Compound & Symmetry & Case & observed & Theory & Remark & Calculated E$_{gap}$ [eV] \\
\hline
InSc2Al4N7 & R3m & +2% biaxial strain in the (0001) plane, other dimensions held & - & hybrid DFT (HSE06) & - & 2.6 \\
Cr$_{2}$HfTaC$_{2}$N$_{2}$ & C2/m & - & - & DFT (r2SCAN) & - & 0.0 \\
Li2TlNbO4 & I-42m & - & - & evGW@r2SCAN & - & 5.1 \\
Fe$_{3}$N$_{2}$ & R-3c & all spins aligned parallel & - & hybrid DFT (HSE06) & - & 0.0 \\
NaBeAs & P63/mmc & -1% biaxial strain in the (10-10) plane & - & mBJ & - & 2.2 \\
RbKNaAuF$_{6}$ & F-43m & - & - & HSEsol & - & 0.0 \\
Fe2Ge4SeTe5 & C2/m & - & - & PBEsol+DMFT & - & 0.0 \\
Ti$_{5}$WCo$_{4}$ & P4/mmm & at a pressure of 10 GPa & - & BLYP & - & 0.0 \\
Ag5Au3 & P4/mmm & - & - & AM05 & - & 0.0 \\
FeS$_{6}$F$_{2}$ & P-1 & non-spin-polarized & - & hybrid DFT (HSE06) & - & 2.2 \\
SrLa$_{2}$Te$_{2}$F$_{4}$ & I4/mmm & -1% uniaxial strain parallel to [001] & - & HSE12s & - & 1.3 \\
KTiTe$_{2}$ & R3m & - & - & hybrid DFT (HSE06) & - & 1.4 \\
Rb$_{2}$Sc$_{2}$Sb$_{2}$S & I4/mmm & - & - & OFR2 & - & 0.0 \\
C$_{10}$H$_{8}$N$_{2}$S & P-1 & - & - & TM & - & 3.1 \\
V$_{2}$Se$_{3}$SH$_{2}$ & R3m & - & - & r2SCAN+D3(BJ) & - & 0.9 \\
B$_{2}$PAs & I-42d & +1.6% uniaxial strain parallel to [001] & - & hybrid DFT (HSE06) & - & 1.8 \\
Sr$_{2}$ZrPt$_{3}$Sb$_{4}$ & P-4m2 & -2.4% (001) biaxial strain & - & HSE12s+SOC & - & 0.0 \\
GeSi7 & Cm & - & - & DFT (LDA) & - & 0.5 \\
C$_{4}$H$_{16}$B$_{5}$NO$_{11}$ & P1 & -0.75% (001) biaxial strain & - & rVV10 & doubtful: the cell isn't fully relaxed & 5.2 \\
PtNiCu2Al6 & P3m1 & - & - & hybrid DFT (HSE06) & - & 0.0 \\
Mn$_{6}$SiGeC$_{2}$ & I-42m & +2% (001) biaxial strain & - & r2SCAN+rVV10 & - & 0.0 \\
ZrTiO$_{4}$ & P-42$_{1}$m & - & ZrTiO4 (alloy, Pbcn): band gap 3.65 eV (diffuse reflectance at room temperature) & GW (G₀W₀@r2SCAN) & - & 3.9 \\
Nb11Mo & Immm & - & - & HSE12s & - & 0.0 \\
MgCdScN & R3m & - & - & HISS & - & 0.0 \\